Simulation summary

Within HSE06, GaBNP (Pmm2) is found to have a calculated band gap E_g of 0.76 eV.
Within r²SCAN, LiMgBi (P4/nmm) is found to have an E_form of -0.45 eV atom⁻¹.
Within PBEsol, hexagonal lanthanum oxide (P-3m1) is found to have a static dielectric constant of 26.1. Measurements on it find a static permittivity of 30 (hexagonal).
LaLuTa2O8 (C2) was studied in PBE (remark: doubtful), where its conduction-band effective mass equals 1.55 m0.
Within LDA, CdMnSeTe (Cm) (remark: doubtful) is found to have a hole effective mass (harmonic mean over directions) of 0.426 m0.
Mo5B2Si (I4/mcm) (-2.4% isotropic strain within the (001) plane) was studied in r²SCAN, where its cell parameter a equals 5.877 Å, its c-axis lattice parameter equals 11.36 Å, its calculated density equals 8.963 g/cm³, its nearest-neighbor distance averaged over all atoms equals 2.250 Å, its min. B–1NN distance equals 1.939 Å and its longest B bond length in the first coordination shell equals 2.392 Å. Measurements on unstrained Mo5B2Si (T2, I4/mcm) find a density of 8.81 g/cm³. Measurements on unstrained Mo5B2Si (I4/mcm) find a = 6.013, c = 11.032 Å (diffraction).
NiS3 (Pmmm) was studied in PBEsol, where its E_form equals -0.01 eV atom⁻¹.
BaPbTi2O6 (Pmm2) was studied in PBE, where its frequency of the lowest Γ-point optical mode (negative values denote imaginary frequencies) equals 68.52 cm-1, its relative permittivity ε_r (electronic contribution, averaged over directions) equals 5.739 and its orientationally averaged refractive index in the long-wavelength limit equals 2.396.
titanium orthosilicate (Cc) was studied in r²SCAN, where its average distance from the Ti site to its 4 nearest neighbors equals 1.801 Å.
Within WC, PbZnSnSe4 (I-4) is found to have a calculated band gap E_g of 0.61 eV.
trigonal K1.5Na0.5CrO4 (+1% strain applied along the [0001] axis) was studied in PBEsol (remark: without LO-TO splitting), where its maximum zone-center phonon frequency (no LO-TO splitting) equals 983 cm-1. When unstrained K1.5Na0.5CrO4 (P-3m1) is measured, the highest zone-centre phonon is 943.5 cm⁻¹ (powder, 297 K, infrared absorption).
SiC (P3m1) was studied in PBE, where its cell parameter a equals 3.094 Å, its c-axis lattice parameter equals 12.66 Å, its calculated density equals 3.171 g/cm³, its nearest-neighbor distance averaged over all atoms equals 1.895 Å, its min. Si–1NN distance equals 1.894 Å and its longest Si bond length in the first coordination shell equals 1.903 Å. In the lab, SiC (4-layer polytype, P63mc) shows a density of 3.2 g/cm³ (ceramic, sintered, mixed 4H/6H, powder with 1.69 wt% O).